Computed values

Crystal; Space group; Case; Method; Remark; Result; lab value
boron antimonide; -; atomically thin sheet; PET-OMat-S (machine-learned potential); -; wavenumber of the lowest-lying optical phonon at the Brillouin zone centre (negative if imaginary) 125.8 cm^-1; -
SnZrS2Se2; C2; under uniaxial strain of +1.5% in the [010] direction; DFT (PBEsol); doubtful: it relaxed to a cell whose proportions differ from the given one's by over 8%; computed Eg^dir 0.962 eV; -
MoNb4C2N3; R-3m; at 5 GPa; DFT-LDA; doubtful: the k-mesh, or the interpolation on it, may be too coarse; near-Fermi-level density of states (DOS, window half-width ≈ 0.2 eV) 0.492 states/eV per atom; -
Zr2PbZnS6; Pmm2; -; DFT (r2SCAN); -; volume 27.3 Å³ per atom; -
Sn5C3Ge2; Imm2; -; DFT (PBE); -; formation enthalpy 0.62 eV/atom; -
orthorhombic potassium metaniobate; -; +2% equibiaxial strain in (100); PET-OMat-S (machine-learned potential); -; volume 14.1 Å³ per atom; unstrained KNbO3 (Amm2): volume = 12.94 Å³/atom (diffraction)
double perovskite IrCoLa2O6; -; -; PBE+U; -; net magnetic moment μ 0.40 μ_B/atom; -
VWO5; Amm2; -; DFT (PBEsol); -; "near-Fermi-level density of states (DOS, window half-width ≈ 0.2 eV) 0.373 states/eV per atom; spin polarisation in the vicinity of the Fermi level 65.90 %; largest single-site spin moment (m_max) 0.696 μB"; -
ZnMgAl4O8; F-43m; +2% equibiaxial strain in (111); rigid-ion Morse (force field); -; "strain-induced change in total energy 9.543 meV/atom; avg. in-plane stress (+ = tension) 7.980 GPa"; -
Ti3ZrN4; Pm-3m; under uniaxial strain of -2% in the [001] direction; MACE-MPA-0 (machine-learned potential); -; "strain-induced change in total energy 6.328 meV/atom; σ_uniaxial (tensile > 0) -10.12 GPa"; -
Pt2CoHfSi4; Pm; -; DFT (r2SCAN); -; near-Fermi-level density of states (DOS, window half-width ≈ 0.2 eV) 0.400 states/eV per atom; -
InRbS2; I-42d; -; HSE06@PBE; -; computed Eg^dir 2.847 eV; -
Zr4N4SO; Cm; -; DFT (PBE); -; "density 4.540 g/cm3; average nearest-neighbor distance 2.100 angstrom; a-axis lattice constant 5.543 angstrom; length of lattice vector b 11.30 angstrom; lattice parameter c 5.529 angstrom; cell angle beta (conventional cell) 97.70 °"; -
LiAgTa2O6; R3; -; MACE-MPA-0 (machine-learned potential); without LO-TO splitting; highest phonon wavenumber at q = 0 (without LO–TO splitting) 890 cm^-1; -
Sn3Zr3N8; R-3m; -; PET-OMat-S (machine-learned potential); -; "shear modulus (VRH average) 83.22 GPa; Hill-averaged Young's modulus 214.9 GPa; elastic constant C11 292.2 GPa; elastic constant C12 121.0 GPa; elastic constant C13 105.7 GPa; elastic constant C33 295.1 GPa"; -
Sn2PbBaO6; P4/mmm; uniaxial ε_[100] = +1%, ε⊥ = 0; DFT (PBEsol); -; "strain-induced change in total energy 0.998 meV/atom; σ_uniaxial (tensile > 0) 2.677 GPa"; -
CdSnO2; P4mm; -; DFT-LDA; -; volume 16.1 Å³ per atom; -
HfZrC2; R-3m; -; DFT-LDA; -; near-Fermi-level density of states (DOS, window half-width ≈ 0.2 eV) 0.147 states/eV per atom; -
NbTaAsP; Imm2; -; DFT (PBEsol); -; "a-axis lattice constant 3.345 angstrom; length of lattice vector b 3.405 angstrom; lattice parameter c 11.44 angstrom; density 9.680 g/cm3; average nearest-neighbor distance 2.538 angstrom; min. Nb–1NN distance 2.510 angstrom"; -
Sc2GaIn3N6; Cm; -; DFT (PBEsol); -; volume 11.7 Å³ per atom; -
CSiO4; P63; -; DFT (PBEsol); -; computed VBM–CBM gap 6.09 eV; -
thortveitite-type dizinc pyrophosphate; -; -; DFT (PBE); -; "density 4.082 g/cm3; average nearest-neighbor distance 1.640 angstrom; a-axis lattice constant 6.691 angstrom; length of lattice vector b 8.389 angstrom; lattice parameter c 4.580 angstrom; cell angle beta (conventional cell) 105.3 °"; Zn2P2O7 (α, C2/c): density = 4.1 g/cm³ (directly measured density)
FePdNiPt; P4/mmm; +2.4% biaxial strain in the (001) plane; WC; -; "near-Fermi-level density of states (DOS, window half-width ≈ 0.2 eV) 0.910 states/eV per atom; spin polarisation in the vicinity of the Fermi level -53.82 %; largest single-site spin moment (m_max) 3.102 μB"; -
Li3PS4; I-42m; at 2.5 GPa; DFT (r2SCAN); without LO-TO splitting; highest phonon wavenumber at q = 0 (without LO–TO splitting) 548 cm^-1; -
Ti3SSe5; P3m1; -; optB88-vdW; -; "elastic constant C33 37.65 GPa; elastic constant C44 12.15 GPa; VRH Poisson's ratio 0.238"; -
MoNbO5; Amm2; under uniaxial strain of -1.5% in the [001] direction; DFT (PBE); -; net magnetic moment μ 0.09 μ_B/atom; -
CoPd3B4; Pm; -; PET-OMat-S (machine-learned potential); without LO-TO splitting; highest phonon wavenumber at q = 0 (without LO–TO splitting) 1006 cm^-1; -
hcp yttrium; P63/mmc; under uniaxial strain of +0.75% in the [11-20] direction; PET-OMat-S (machine-learned potential); without LO-TO splitting; highest phonon wavenumber at q = 0 (without LO–TO splitting) 143 cm^-1; -
ZrSiC2; P3m1; -; GW (G0W0 from PBE); -; computed VBM–CBM gap 1.57 eV; -
CdSn2S3; P-3m1; -; DFT (PBE); -; formation enthalpy -0.44 eV/atom; -
SnSSe; -; atomically thin sheet, biaxial in-plane strain ε = +2%; DFT (PBEsol); doubtful; valence band maximum below the vacuum level 6.53 eV; -
Ge2BiSbTe5; R3m; -; rev-vdW-DF2; -; "a-axis lattice constant 4.260 angstrom; lattice parameter c 53.77 angstrom; density 6.566 g/cm3; average nearest-neighbor distance 2.966 angstrom"; -